First-principles data

r2SCAN+U run on TaVO4 in No. 65 finished: conduction-band density-of-states effective mass = 1.4 m₀, conduction band effective density of states N_c at 300 K = 4.1e+19 cm⁻³, E(next same-spin CB) − E(lowest CB) = 0.18 eV, hole effective mass m_p* = 3.1 m₀, density-of-states mass m_d* for holes = 3.0 m₀, 300 K effective density of valence-band states N_V = 1.3e+20 cm⁻³
r2SCAN+U run on RbInTiF6 in No. 8 finished: abs(C_Q) for In = 118 MHz, max. NQR freq. (In) = 19.7 MHz, principal component of the electric field gradient at the titanium site = 0.87 ×10²¹ V/m², (V_xx − V_yy)/V_zz at the Ti site = 0.97, abs(C_Q) for Ti = 5.21 MHz, max. NQR freq. (Ti) = 1.00 MHz
r2SCAN run on Sr3Pd6Ga2 in No. 229 finished: average QTAIM charge of Sr = 1.29 e, average QTAIM charge of Pd = -0.67 e, average QTAIM charge of Ga = 0.17 e
r2SCAN run on NbWCrMn in No. 216 finished: 400–700 nm absorption cross section per volume of a sphere in water in the small-particle limit = 8.3 μm²/μm³, 700–1350 nm absorption cross section per volume of a sphere in water in the small-particle limit = 2.2 μm²/μm³
r2SCAN run on Mn6FeSnN2 in No. 123 finished: real part ε_1 of the complex permittivity for 633 nm light = 1.9, imaginary permittivity ε″ at 633 nm = 17
r2SCAN+rVV10 run on SnSbP in Cm finished: unscreened intraband plasma energy = 3.30 eV, smallest eigenvalue of the unscreened plasma frequency tensor = 2.32 eV, lowest plasmon energy = 15.39 eV, total solar absorptance of an opaque surface = 40 %, visible transmittance T_vis at a film thickness of 10 nm = 16 %, width of the hyperbolic frequency range = 0.00 eV
HSE06 run on CaCu2O3 in Pmmn finished: maximum magnitude of the atomic-sphere moment μ(Cu) = 0.67 μ_B [experiment: ordered moment 0.2 μB (for Cu)]
r2SCAN run on TbZn in Pm-3m finished: Tb-5d N(E_F) per eV per Tb atom = 1.43, Zn-3d N(E_F) per eV per Zn atom = 0.022
r2SCAN shifted to the HSE06 gap run on Y6CrGe2S14 in P1 finished: principal index of refraction at λ = 589 nm with vibration direction 35° from c = 2.70, 589 nm refractive index along an indicatrix axis inclined at 39° to b = 2.74, refractive index n at 46° from [100] (λ = 589 nm) = 2.90
r2SCAN run on Sc3ZrSn2 in Cmmm, 119Sn Mössbauer spectrum finished: Sn IS vs. CaSnO3 or SnO2 = 1.74 mm/s, Mössbauer quadrupole splitting of tin = -0.43 mm/s, principal component of the electric field gradient at the tin site = 4.98 ×10²¹ V/m², (V_xx − V_yy)/V_zz at the Sn site = 0.48
r2SCAN+rVV10 run on C13H18BrNO2S in P-1 finished: V/N = 9.3 A^3/atom
r2SCAN run on SrYAu2Ge2 in No. 164 finished: ρλ product along the least favorable axis = 47.5 ×10⁻¹⁶ Ω m²
r2SCAN run on TiVZn2 in No. 123 finished: Ti-3d N(E_F) per eV per Ti atom = 1.14, V-3d N(E_F) per eV per V atom = 0.92, Zn-3d N(E_F) per eV per Zn atom = 0.014
r2SCAN run on L21 LaCu2In finished: In 5s orbital occupancy per atom = 1.2, DOS-weighted average of E − E_F over occupied In 5s states = -5.56 eV, In 5p orbital occupancy per atom = 2.4, DOS-weighted average of E − E_F over occupied In 5p states = -2.14 eV
r2SCAN run on WAl6Ge in No. 200 finished: W-5d N(E_F) per eV per W atom = 0.55, Al-3p N(E_F) per eV per Al atom = 0.17, Ge-4s N(E_F) per eV per Ge atom = 0.004, Ge-4p N(E_F) per eV per Ge atom = 0.58
r2SCAN+SOC run on BiIrBr6 in No. 5 finished: spin splitting ΔE_VB = 370 meV, conduction-band spin splitting = 140 meV